1. SnSi5 (space group Imm2): hybrid DFT (HSE06) (remark: doubtful: it includes the strain energy of another functional's geometry) E_f 0.1 eV per atom
2. Ir₅Pt₃ (space group P4/mmm), at 2.5 GPa: DFT (r2SCAN) (remark: without LO-TO splitting) top zone-centre optical mode 200 cm^-1
3. zircon-type LuVO4 (space group I41/amd), at 6 GPa: r2SCAN+SOC mean atomic volume 12 Å³/atom; vs lab value: LuVO4 (I41/amd) at ambient pressure: volume 12.80 Å³/atom (298 K, diffraction)
4. ordered Ga₀.₅Al₀.₅N (space group Pmmn), +1.5% shear strain between [010] and [001]: DFT (PBEsol) (remark: without LO-TO splitting) top zone-centre optical mode 675 cm^-1
5. ordered Ga₀.₇₅Al₀.₂₅P₀.₇₅Sb₀.₂₅ (space group Amm2): DFT (r2SCAN) (remark: without LO-TO splitting) top zone-centre optical mode 395 cm^-1
6. ordered Na₁.₅Li₀.₅BF₅ (space group C2/m): vdW-DF-cx (remark: doubtful: the cell and its end members may not have kept one structure) mixing energy relative to Li₂BF₅ and Na₂BF₅ in the I41/amd structure -2.918 meV atom⁻¹
7. Al₄Cu (space group I4/mmm): DFT (PBEsol) cell parameter a 2.822 Å, lattice parameter c 18.77 Å, density 3.810 g/cm3, avg. NN distance r_NN 2.683 Å
8. KS₂Y (space group R3̄m), +2% biaxial strain in the (11-20) plane: DFT (PBEsol) strain energy 5.902 meV atom⁻¹, average in-plane stress (σ_xx + σ_yy)/2 (tensile > 0) 1.831 GPa